crystal; space group; system; measured; theory; remark; result
tetragonal RuSrO3; I4/mcm; +1% (110) biaxial strain; unstrained RuSrO3 (Pnma): volume = 12.08 Å³/atom (diffraction); PBEsol; -; cell volume per atom 12.1 Å3/atom
Sb2Se2Te; R3m; +3% (0001) biaxial strain; -; LDA; -; theoretical band gap 0.00 eV
ScCsRb2F6; I4/m; -; -; PBEsol; doubtful; hole effective mass (harmonic mean over directions) 3.542 m_0
rutile SnO2; -; -; volume = 11.91 Å³/atom (diffraction); rev-vdW-DF2; -; cell volume per atom 12.4 Å3/atom
Sn3TiS8; -; two-dimensional (2D) nanosheet, in the unit cell of ZrSn3S8; -; PBEsol; -; hole effective mass (harmonic mean over directions) 0.324 m_0
Cu3PAs; Pmm2; -; -; PBEsol; -; cell volume per atom 15.9 Å3/atom
beta-PtO2; -; -; -; vdW-DF-cx; -; relative energy (rutile phase = 0) -65.07 meV per atom
14H-SiC; P3m1; -; volume = 10.35 Å³/atom (diffraction); CHGNet 0.3.0 (machine-learned potential); -; cell volume per atom 10.5 Å3/atom